Calculated properties

Task: estimate the GGA-PBEsol result for MnZrO3 in R-3 (on the lattice of MnTiO3).
Answer: maximum local spin moment 4.115 μB

Q: What does r²SCAN give for rock-salt BaSe in Fm-3m (under biaxial strain of +2.4% in the (001) plane)?
A: The minimum optical phonon frequency ω_min at the Γ point (imaginary modes negative) is 87.29 cm⁻¹.

Task: estimate the revTPSS result for rock-salt LuS.
Answer: volume per atom 19 A^3/atom
Experimentally, LuS (Fm-3m) has a volume of 18.82 Å³/atom (diffraction).

Q: What does GGA-PBEsol give for SnC8Si in P1 (P1 order with 60% unlike pairs)?
A: The E_form is 0.8 eV per atom.

Task: estimate the GGA-PBEsol result for Sn2Ge3Te5 in C2/m (+1.5% biaxial strain in the (001) plane).
Answer: E(ε) − E(0) 3.919 meV/atom and mean biaxial stress (tension positive) 1.546 GPa

Task: estimate the r²SCAN result for SiO2 in P6_222 (under biaxial strain of -1% in the (10-10) plane).
Answer: lattice constant c 5.489 Å, theoretical density 2.457 g/cm^3, average nearest-neighbor distance 1.605 Å, d_min(O–first shell) 1.603 Å, maximum first-shell O–neighbour separation r_max 1.606 Å and strain perpendicular to the (10-10) plane 1.031 %
Experimentally, unstrained SiO2 (β-quartz, P6222) has a = 5.01, c = 5.446 Å and a density of 2.53 g/cm³ (high-temperature phase).

Q: What does GGA-PBEsol give for a sheet of GeSb2SeTe3 (+2% biaxial strain in its plane)?
A: The E(ε) − E(0) is 5.761 meV/atom and the mean normal membrane stress (tension positive) is 2.150 N/m.

Q: What does SCC-DFTB (tight binding) give for Si clathrate VIII (pressurized to 2 GPa)?
A: The reciprocal of the direction-averaged inverse hole effective mass is 1.402 mₑ.
In experiments on Si (Fd-3m) at ambient pressure, the hole mass is 0.49 m_e (300 K).